At the DFT-LDA level, In₂PAs (space group P-4m2) (at a pressure of 4 GPa) (remark: without LO-TO splitting) shows a maximum zone-center phonon frequency (no LO-TO splitting) of 331 1/cm.

At the DFT (PBE) level, CuAgAu₂ (space group Fm-3m) shows an electronic density of states near the Fermi level (within about 0.2 eV) of 0.287 states/eV per atom and an average Fermi velocity of 12.18 10⁵ m/s.

According to GLLB-SC, CuPt-ordered GaInP₂ has a conduction-band effective mass of 0.12 m0. In the lab, GaInP2 (partially ordered, R3m) shows an electron mass of 0.08 m_e (film, from linear shift of interface free-electron to acceptor line in GaAs/GaInP2 heterostructure, magneto-photoluminescence).

According to DFT (PBE), HfMoP₂ (space group P-3m1) has a volume of 16.1 Å3/atom.

According to HSE06@PBE, cubic BaCl₂ (uniaxial strain ∥ [001]: +1.5%) has a theoretical minimum direct energy gap of 6.825 eV.

According to PET-OMAD-S+D3(BJ) (machine-learned potential), Sb2S3 (space group C2/m) has a volume of 21.8 Å3/atom. In experiments on Sb2S3 (Pnma), the volume is 24.25 Å³/atom (173 K, diffraction).

According to DFT (PBEsol), rock-salt YN has a volume of 14.3 Å3/atom. When YN (Fm-3m) is measured, the volume is 14.65 Å³/atom (diffraction).

According to PET-OMat-S (machine-learned potential), Ti₃Te₄ (space group C2/m) (+1% biaxial strain in (001), no Poisson relaxation) has a strain energy per atom of 1.674 meV/atom and a half-trace of the in-plane stress tensor (compression negative) of 1.063 GPa.

At the rev-vdW-DF2 level, WTaSe₂Te₂ (space group P-6m2) (at a pressure of 2 GPa) shows a lattice constant a of 3.460 angstrom, a unit-cell edge length c of 13.08 angstrom, a ρ of 9.527 g cm⁻³, a mean nearest-neighbor separation of 2.662 angstrom, a d_min(Te–first shell) of 2.721 angstrom and a first-shell Te bond distance (max.) of 2.721 angstrom.

At the PET-OMat-S (machine-learned potential) level, Mn₂Pt (space group Immm) (remark: not the ground state) shows a lowest zone-centre optic mode frequency (negative when imaginary) of 148.2 1/cm.

At the DFT (PBEsol) level, Co₉Mo (space group P-6m2) (under biaxial strain of +0.8% in the (0001) plane) shows a magnetic moment per atom of 1.34 μ_B/atom.

According to LAK, TaNbW2Si8 (space group Cmm2) (Cmm2 order with 50% unlike pairs) has a theoretical electronic band gap of 0.00 eV.